Simulation summary

With DFT-PBE, we obtain for orthorhombic MnCoB2 (Pmn2_1) (uniaxial [001] strain of -2.4%) a net magnetic moment μ of 0.5 μB per atom. Experiment gives unstrained Co0.5Mn0.5B (alloy, Pnma) a saturation moment per atom of 0.4245 μB (VSM). Calculations on MnOsPtGa (F-43m) with DFT-PBEsol (remark: not the ground state) yield a net magnetic moment μ of 1.0 μB per atom. Calculations on tetragonal Sb2Sr2CaFe2O8 (I4/mmm) with r2SCAN+rVV10 yield a net magnetic moment μ of 0.5 μB per atom. With DFT-PBE, we obtain for monoclinic ZnMnTe2 (Cm) a net magnetic moment μ of 0.0 μB per atom. With DFT (LDA), we obtain for rhombohedral ScBiFe2O6 (R3) (ferromagnetically ordered) a net magnetic moment μ of 0.6 μB per atom. With PBE+U, we obtain for orthorhombic LiBiVO4 (Imma) a net magnetic moment μ of 0.0 μB per atom. With DFT (r2SCAN), we obtain for rhombohedral YFe3 (R-3m) (uniaxially strained by +1.5% along [0001], zero transverse strain) a net magnetic moment μ of 1.6 μB per atom. Experiment gives unstrained YFe3 (R-3m) a saturation moment per atom of 1.25 μB. Calculations on CuZn2As2O8 (P-1) (+1.5% biaxial strain in the (010) plane) with DFT-PBEsol yield a net magnetic moment μ of 0.1 μB per atom. Calculations on cubic Na3CoO3 (I-43m) (uniaxial [001] strain of -1.5%) with DFT-PBE yield a net magnetic moment μ of 0.6 μB per atom. Calculations on orthorhombic BiCoO2S (Pmm2) (under 4.5 GPa) with SCAN yield a net magnetic moment μ of 0.0 μB per atom. With DFT-PBE, we obtain for hexagonal Cu3MnVSb4 (P6_3/mmc) a net magnetic moment μ of 0.2 μB per atom. With PBE+U, we obtain for tetragonal LaSbV2O8 (I-4m2) a net magnetic moment μ of 0.0 μB per atom. Calculations on orthorhombic RhCo11 (Pmm2) (under 15 GPa) with DFT-PBEsol yield a net magnetic moment μ of 1.4 μB per atom. With DFT (LDA), we obtain for tetragonal Na2MnGeS4 (I-42m) ((110) biaxial strain, ε = -1.2%) a net magnetic moment μ of 0.0 μB per atom. Calculations on cubic LaFeO3 (Pm-3m) (at 2 GPa) with DFT-PBE yield a net magnetic moment μ of 0.6 μB per atom. Measurements on LaFeO3 (orthorhombic perovskite, Pnma) at ambient pressure find a saturation moment per atom of 0.0088 μB (single crystal, in a saturating field, weak ferromagnetic moment of canted antiferromagnet, bulk). With DFT-PBE, we obtain for Mn2FeNi (P2/m) (-0.8% biaxial strain in the (001) plane) (remark: doubtful) a net magnetic moment μ of 0.5 μB per atom.